First-principles data

delafossite copper indium oxide by PBEsol -> cell volume per atom 14 A^3/atom; vs measured: volume = 13.60 Å³/atom (diffraction)
tetragonal Nb2Ti3N5 (I4/mmm), (110) face, 6.4 Å thick layer by PET-OMAD-S (machine-learned potential) -> specific surface energy 1.2 J/m²
InGaAsSb (R3m), (11-20) surface, 4.3 Å film by MACE-MPA-0 (machine-learned potential) -> specific surface energy 0.3 J/m²
cubic cobalt sulfoantimonide (P213) by PBE -> cell length a 5.844 Å; vs measured: a = 5.844 Å (ullmannite type, high-pressure modification, 298 K)
Zr3TiTe4P2, sheet by PET-OMAD-S (machine-learned potential) -> formation enthalpy -1.1 eV per atom
monoclinic SnSSe (P21/m), 2D sheet, 1 monolayer by PBE+D3(BJ) -> cleavage energy 0.3 J/m²
monoclinic ordered Na0.5Li0.5S (C2/m), (010) face, 6.9 Å thick layer by HSE06@PBE -> ionization potential 5.2 eV
tetragonal ordered HfGe0.5Si0.5O4 (I-4) by PBE -> cell volume per atom 10 A^3/atom
SnSiGe2 (P-4m2) by PET-MAD-S 1.6 (machine-learned potential) -> cell volume per atom 25 A^3/atom
monoclinic SnMgO2 (P21/m), (010) face, 7.0 Å thick layer by PBE -> calculated Eg 1.7 eV
rhombohedral Nb2Li16P8O (R-3) by PBEsol -> electron effective mass 0.75 mₑ
monoclinic digallium trisulfide (Cc), (010) face, 12.8 Å thick layer by HSE06@PBE -> calculated Eg^dir 2.758 eV; vs measured: bulk Ga2S3 (Cc): band gap = 3.2 eV
trigonal Al2GaAs3 (P3m1), neutral arsenic-site vacancy (next to 3 Al and 1 Ga), 24 atoms per supercell by LDA (remark: doubtful: the moment doesn't fit the electron count, so bands are partly filled on this k-mesh) -> total spin moment ms of the cell 0.644 Bohr magnetons, maximum atom-resolved spin moment 0.036 Bohr magnetons
WSSe (Cm), sheet, 1 layer by HSE06@PBE (remark: doubtful) -> ionization potential 5.7 eV
orthorhombic tridymite (silicon(IV) oxide) (C2221), (110) face, 13.1 Å thick layer by PBEsol -> ionization potential 6.5 eV; vs measured: SiO2 (amorphous): ionisation energy = 9.4 eV
monoclinic AlGa2Li3S6 (C2/m) by PBE+D3(BJ) (remark: doubtful: it includes the strain energy of another functional's geometry) -> formation enthalpy -1.1 eV per atom
rhombohedral MgSi2 (R-3m) by PBEsol -> cell length a 3.716 Å, c lattice constant 14.29 Å, theoretical density 2.346 g/cc, average nearest-neighbour interatomic distance 2.533 Å, average distance from Mg to its 8 nearest neighbors 2.858 Å
monoclinic Ga4ScYN6 (Cm) by PBE -> bulk modulus K 151 GPa
rhombohedral SnNiSb2 (R3m), (11-20) face, 6.3 Å thick layer by r²SCAN -> average DOS within approximately ±0.2 eV of the Fermi level 0.692 states/eV per atom
nickel diphosphide, thin film exposing the (001) face, approximately 14 Å thick, with Se on the outermost P sites by PBE -> average DOS within approximately ±0.2 eV of the Fermi level 0.348 states/eV per atom
cubic ordered Cs0.25Rb0.75Au (Im-3m) by r²SCAN -> hole effective mass (harmonic mean over directions) 0.192 mₑ, ΔE_mix vs. Pm-3m CsAu and Pm-3m RbAu 6.195 meV per atom
trigonal SnTiSe4 (P-3m1), antimony-for-selenium substitution (next to 3 Ti), 1 in every 16 substituted by PET-OMAD-S (machine-learned potential) (remark: doubtful: it includes the strain energy of another functional's geometry) -> ΔE_sub 1.6 eV
monoclinic Ge2SiN4 (Pm), aluminum-for-germanium substitution (site 2 of 4), 1 in every 8 substituted by PET-OMat-S (machine-learned potential) -> ΔE_sub -1.5 eV
ordered GaSe0.5S0.5, neutral sulfur antisite on the selenium site in a sheet, 36-site supercell, all Δμ = 0 relative to the elemental phases by PBE -> energy of formation -0.2 eV
monoclinic PdPtSe2S2 (Pc), 2D sheet, thickness of 2 layers by LDA -> electron effective mass 0.58 mₑ
NiCuO4 (Imma), Ga substituting for Ni, 1 in 4 by r²SCAN -> total spin moment ms of the cell 2.973 Bohr magnetons, maximum atom-resolved spin moment 0.353 Bohr magnetons
SrZn2N2 (P2/m), (110) surface, 5.1 Å film by r2SCAN+D3(BJ) -> average DOS within approximately ±0.2 eV of the Fermi level 0.058 states/eV per atom
In2TeSe (P3m1), sheet, 1 layer by HSE06@PBE -> calculated Eg 1.8 eV
tetragonal ordered Mg0.5Hg0.5Se (P-4m2), antimony-for-selenium substitution, 1 in every 16 substituted by PBE -> cell length a 4.375 Å, c lattice constant 6.095 Å, average distance from the dopant site to its 4 nearest neighbors 2.770 Å, relative variation of the volume per atom 1.430 %
monoclinic Ga3In3Se2Te4 (Cm), antimony-for-tellurium substitution (site 2 of 4), 1 in every 12 substituted by r2SCAN+rVV10 (remark: doubtful: it includes the strain energy of another functional's geometry) -> ΔE_sub 1.5 eV
Li3Sb (Pm-3m), neutral Li-on-Sb antisite, 32-atom cell, Li-rich by r²SCAN -> energy of formation -1.8 eV
gamma-lithium metaaluminate by PBE -> cell length a 5.215 Å, c lattice constant 6.289 Å, theoretical density 2.560 g/cc, average nearest-neighbour interatomic distance 1.817 Å, smallest interatomic separation 1.769 Å; vs measured: a = 5.169, c = 6.267 Å (γ), density = 2.55 g/cm³ (γ)